DFT results

With DFT-r2SCAN, we obtain for Bi substituting for W in TaTiW$_{2}$ (space group P2/m, monoclinic) (25% Bi doping) a D(E) averaged from about 0.4 eV below to about 0.4 eV above E$_{F}$ of 0.725 states/eV per atom.

With DFT (LDA), we obtain for the neutral Zr vacancy in D019 ZrNi$_{3}$ (24 atoms per supercell) a D(E) averaged from about 0.4 eV below to about 0.4 eV above E$_{F}$ of 1.159 states/eV per atom.

Calculations on Pt substituting for Co in MnCo (space group Pm-3m) (1 in 16) with DFT-PBEsol yield a D(E) averaged from about 0.4 eV below to about 0.4 eV above E$_{F}$ of 0.845 states/eV per atom, a spin polarization ratio near the Fermi energy of 72.62 %, a net spin magnetic moment per cell of 64.96 μB and a maximum local spin moment of 2.835 μB.

Calculations on L12 Pd$_{3}$Pt (space group Pm-3m, cubic) with DFT (LDA) (remark: doubtful) yield a D(E) averaged from about 0.4 eV below to about 0.4 eV above E$_{F}$ of 1.506 states/eV per atom.

With DFT-PBEsol, we obtain for a two-dimensional structure of FeGa$_{2}$S$_{4}$ (iron thiogallate) a D(E) averaged from about 0.4 eV below to about 0.4 eV above E$_{F}$ of 0.552 states/eV per atom, a spin polarization ratio near the Fermi energy of -50.67 % and a maximum local spin moment of 3.072 μB.

Calculations on neutral antisite Ge on the Si sublattice in Ge$_{2}$SiC (space group P-4m2, tetragonal) (32 atoms per supercell) with DFT-r2SCAN yield a D(E) averaged from about 0.4 eV below to about 0.4 eV above E$_{F}$ of 0.057 states/eV per atom.

Calculations on neutral antisite Tl on the Pt sublattice in PtTl$_{2}$ (space group I4/mcm, tetragonal) (24 atoms per supercell) with DFT-PBE yield a D(E) averaged from about 0.4 eV below to about 0.4 eV above E$_{F}$ of 0.474 states/eV per atom.

Calculations on TaNbN (space group P31m) with DFT-PBEsol yield a D(E) averaged from about 0.4 eV below to about 0.4 eV above E$_{F}$ of 0.384 states/eV per atom.

With DFT-PBEsol, we obtain for W2Si3C5 (space group P3m1) a D(E) averaged from about 0.4 eV below to about 0.4 eV above E$_{F}$ of 0.357 states/eV per atom.

Calculations on the neutral Nb vacancy in NbWSi$_{4}$ (space group Cmmm, orthorhombic) (36 atoms per supercell) with DFT-r2SCAN yield a D(E) averaged from about 0.4 eV below to about 0.4 eV above E$_{F}$ of 0.277 states/eV per atom.

With DFT (LDA), we obtain for vanadium substituting for Nb in NbWS$_{2}$Se$_{2}$ (space group P-6m2, hexagonal) (substituted fraction x = 1/4) a D(E) averaged from about 0.4 eV below to about 0.4 eV above E$_{F}$ of 0.405 states/eV per atom, a net spin magnetic moment per cell of 0.000 μB and a maximum local spin moment of 0.000 μB.

With DFT-PBEsol, we obtain for CaCo$_{2}$As$_{2}$ (space group I4/mmm, tetragonal) a D(E) averaged from about 0.4 eV below to about 0.4 eV above E$_{F}$ of 0.650 states/eV per atom, a spin polarization ratio near the Fermi energy of 10.44 % and a maximum local spin moment of 0.598 μB. Experimentally, it has an ordered moment of 0.37 μB (for Co, 10 K, saturation magnetisation).

With PBE+rVV10L, we obtain for the neutral W vacancy in TiWBSe (space group P-6m2, hexagonal) (32 atoms per supercell) a D(E) averaged from about 0.4 eV below to about 0.4 eV above E$_{F}$ of 0.355 states/eV per atom.

With DFT-PBEsol, we obtain for Mg substituting for In (next to 1 P and 3 Sb) in ordered InP$_{0.5}$Sb$_{0.5}$ (space group R3m, rhombohedral) (substituted fraction x = 1/14) a D(E) averaged from about 0.4 eV below to about 0.4 eV above E$_{F}$ of 0.133 states/eV per atom.

Calculations on L10 PtPd (space group P4/mmm) (under -0.75% of biaxial strain in the (001) plane) with DFT-PBE (remark: doubtful) yield a D(E) averaged from about 0.4 eV below to about 0.4 eV above E$_{F}$ of 1.558 states/eV per atom.

With revPBE, we obtain for Ge substituting for Al (next to 6 Al and 6 Ti) in Ti$_{2}$RuAl$_{3}$ (space group I-4m2, tetragonal) (16.7% Ge doping) a D(E) averaged from about 0.4 eV below to about 0.4 eV above E$_{F}$ of 0.558 states/eV per atom.

Calculations on the neutral Nb vacancy in a sheet of NbS$_{2}$ (niobium disulphide) (36 atoms per supercell) with DFT-PBE yield a D(E) averaged from about 0.4 eV below to about 0.4 eV above E$_{F}$ of 0.300 states/eV per atom.

Calculations on Li$_{7}$ZnSi$_{4}$ (space group Cm, monoclinic) (intermediate pair) with DFT-r2SCAN yield a D(E) averaged from about 0.4 eV below to about 0.4 eV above E$_{F}$ of 0.199 states/eV per atom.

Calculations on the neutral W vacancy in WTiSi$_{2}$ (space group Pmm2, orthorhombic) (32 atoms per supercell) with DFT-PBEsol yield a D(E) averaged from about 0.4 eV below to about 0.4 eV above E$_{F}$ of 0.516 states/eV per atom.

With DFT-PBEsol, we obtain for a neutral Al-on-Co antisite in CoRuAl2 (space group Fm-3m) (32-atom cell) a D(E) averaged from about 0.4 eV below to about 0.4 eV above E$_{F}$ of 0.329 states/eV per atom.

Calculations on Hf substituting for Nb in ordered Ta$_{0.75}$Nb$_{0.25}$C (space group Pm-3m, cubic) (substituted fraction x = 1/4) with DFT (LDA) yield a D(E) averaged from about 0.4 eV below to about 0.4 eV above E$_{F}$ of 0.333 states/eV per atom.

With DFT-PBE, we obtain for In substituting for Si (next to 4 Co, 2 Pt and 2 Si) in CoPtSi$_{2}$ (space group Pmc2$_{1}$, orthorhombic) (25% In doping) a D(E) averaged from about 0.4 eV below to about 0.4 eV above E$_{F}$ of 0.493 states/eV per atom.

With DFT-PBEsol, we obtain for RhCo (space group P-6m2, hexagonal) (remark: doubtful) a D(E) averaged from about 0.4 eV below to about 0.4 eV above E$_{F}$ of 1.248 states/eV per atom.

With DFT-PBE, we obtain for Zn substituting for Al in YIrAl (space group Imma, orthorhombic) (12.5% Zn doping) a D(E) averaged from about 0.4 eV below to about 0.4 eV above E$_{F}$ of 0.623 states/eV per atom.

With LAK, we obtain for In substituting for Al (site 2 of 3) in Hf$_{8}$Al$_{3}$Ge (space group P422, tetragonal) (substituted fraction x = 1/6) a D(E) averaged from about 0.4 eV below to about 0.4 eV above E$_{F}$ of 0.677 states/eV per atom.

With optB88-vdW, we obtain for ordered W$_{0.5}$Mo$_{0.5}$Al$_{5}$ (space group P312, trigonal) a D(E) averaged from about 0.4 eV below to about 0.4 eV above E$_{F}$ of 0.186 states/eV per atom.

With DFT (LDA), we obtain for CoNi$_{3}$Ge$_{2}$Si$_{2}$ (space group Pm, monoclinic) a D(E) averaged from about 0.4 eV below to about 0.4 eV above E$_{F}$ of 0.338 states/eV per atom.

Calculations on Na substituting for Hf in HfTiN (space group Cmmm) (1 in 8) with DFT-PBEsol yield a D(E) averaged from about 0.4 eV below to about 0.4 eV above E$_{F}$ of 0.518 states/eV per atom.

Calculations on Ga substituting for Au in AgAu2 (space group Immm) (10% Ga) with DFT-PBEsol yield a D(E) averaged from about 0.4 eV below to about 0.4 eV above E$_{F}$ of 0.274 states/eV per atom.

Calculations on Mg substituting for Ca in CaNiH3 (space group R-3m) (1 in 7) with DFT-PBEsol yield a D(E) averaged from about 0.4 eV below to about 0.4 eV above E$_{F}$ of 0.161 states/eV per atom.

Calculations on Pb substituting for Sb in aurostibite (gold diantimonide) (substituted fraction x = 1/16) with DFT-r2SCAN yield a D(E) averaged from about 0.4 eV below to about 0.4 eV above E$_{F}$ of 0.402 states/eV per atom.

Calculations on the neutral S vacancy (next to 3 Mo) in TiMoS$_{4}$ (space group P-6m2, hexagonal) (24 atoms per supercell) with PBE+D3(BJ) yield a D(E) averaged from about 0.4 eV below to about 0.4 eV above E$_{F}$ of 0.321 states/eV per atom.